DFT results

According to r2SCAN+rVV10, VTaCN in P4/mmm, no. 123 has a DOS within ~0.2 eV of E_F of 0.533 states/eV per atom and a mean Fermi velocity ⟨v_F⟩ of 5.317 10⁵ m/s.

At the PW91 level, FeNi in Pm-3m, no. 221 shows a DOS within ~0.2 eV of E_F of 1.554 states/eV per atom, a mean Fermi velocity ⟨v_F⟩ of 2.737 10⁵ m/s, a spin polarisation in the vicinity of the Fermi level of -78.91 % and a maximum site-projected spin moment of 2.804 Bohr magnetons. As measured, FeNi (alloy, Fm-3m) has an ordered moment of 2.6 μB (for Fe, neutron diffuse scattering).

At the PBEsol level, SnCdSb2 in P3m1, no. 156 (+3% uniaxial deformation along [0001], cell otherwise fixed) shows a DOS within ~0.2 eV of E_F of 0.298 states/eV per atom, a strain energy E_s of 4.609 meV/atom and a longitudinal stress in uniaxial tension (+) or compression (−) of 1.997 GPa.

According to rSCAN, CuPd3 in Cmmm, no. 65 ((001) in-plane biaxial strain of +1.6%) has a DOS within ~0.2 eV of E_F of 1.032 states/eV per atom and a mean Fermi velocity ⟨v_F⟩ of 3.550 10⁵ m/s.

At the LDA level, TiZrGe2 in R-3m, no. 166 (under uniaxial strain of -0.8% in the [0001] direction) shows a DOS within ~0.2 eV of E_F of 0.275 states/eV per atom.

According to PBEsol, Ni3PtSi4 in Pm, no. 6 ((001) in-plane biaxial strain of +0.75%) has a DOS within ~0.2 eV of E_F of 0.261 states/eV per atom, a strain energy E_s of 1.306 meV/atom and a mean in-plane stress σ_∥ (positive = tensile) of 2.249 GPa.

According to PBEsol, Mo2W2Nb in Fmmm, no. 69 ((100) in-plane biaxial strain of -1%) has a DOS within ~0.2 eV of E_F of 0.490 states/eV per atom, a strain energy E_s of 5.479 meV/atom and a mean in-plane stress σ_∥ (positive = tensile) of -5.398 GPa.

According to PBEsol, AlAg in P-6m2, no. 187 ((0001) in-plane biaxial strain of -2%) has a DOS within ~0.2 eV of E_F of 0.238 states/eV per atom, a mean Fermi velocity ⟨v_F⟩ of 9.823 10⁵ m/s and a mean in-plane stress σ_∥ (positive = tensile) of -3.285 GPa.

At the PBE level, Ti2Sn in P63/mmc (+1% biaxial strain in the (0001) plane) (remark: doubtful) shows a DOS within ~0.2 eV of E_F of 0.619 states/eV per atom.

According to r2SCAN, WNbTa2C4 in P-6m2, no. 187 (-3% (0001) biaxial strain, out-of-plane dimension fixed) has a DOS within ~0.2 eV of E_F of 0.577 states/eV per atom, a strain energy E_s of 51.31 meV/atom and a mean in-plane stress σ_∥ (positive = tensile) of -25.86 GPa.

At the r2SCAN level, NiCoSe2 in P-3m1, no. 164 shows a DOS within ~0.2 eV of E_F of 0.783 states/eV per atom and a mean Fermi velocity ⟨v_F⟩ of 3.408 10⁵ m/s.

At the PBE level, fcc indium shows a DOS within ~0.2 eV of E_F of 0.485 states/eV per atom, a mean Fermi velocity ⟨v_F⟩ of 13.66 10⁵ m/s, a Hill shear modulus of 3.04 GPa, an isotropic Young's modulus in the Voigt–Reuss–Hill (VRH) scheme of 8.88 GPa, an elastic constant C11 of 35.64 GPa and an elastic constant C12 of 34.77 GPa. Experimentally, In (A6, I4/mmm) has a shear modulus of 3.68 GPa. Experimentally, In (I4/mmm) has a Young's modulus of 10.8 GPa (in tension).

At the PBEsol level, Si3C2Ge in I-4m2, no. 119 (under uniaxial strain of -1.6% in the [110] direction) shows a DOS within ~0.2 eV of E_F of 0.195 states/eV per atom.

According to AM05, PdNi2 in P-6m2, no. 187 has a DOS within ~0.2 eV of E_F of 1.956 states/eV per atom, a spin polarisation in the vicinity of the Fermi level of -80.39 % and a maximum site-projected spin moment of 0.829 Bohr magnetons.

According to LDA, NdGeSi in Imma, no. 74 (-4.5% (001) biaxial strain, out-of-plane dimension fixed) (remark: doubtful) has a DOS within ~0.2 eV of E_F of 3.876 states/eV per atom and a spin polarisation in the vicinity of the Fermi level of 88.86 %.

According to vdW-DF, silver (pressurized to 5 GPa) has a DOS within ~0.2 eV of E_F of 0.269 states/eV per atom, a mean Fermi velocity ⟨v_F⟩ of 14.31 10⁵ m/s, a direction-averaged Drude plasma frequency of 9.129 eV and a mean ρ_0 × λ over crystal directions of 8.708 10⁻¹⁶ Ω m². When Ag (Fm-3m) at ambient pressure is measured, the plasma energy is 9.2 eV (optical constants).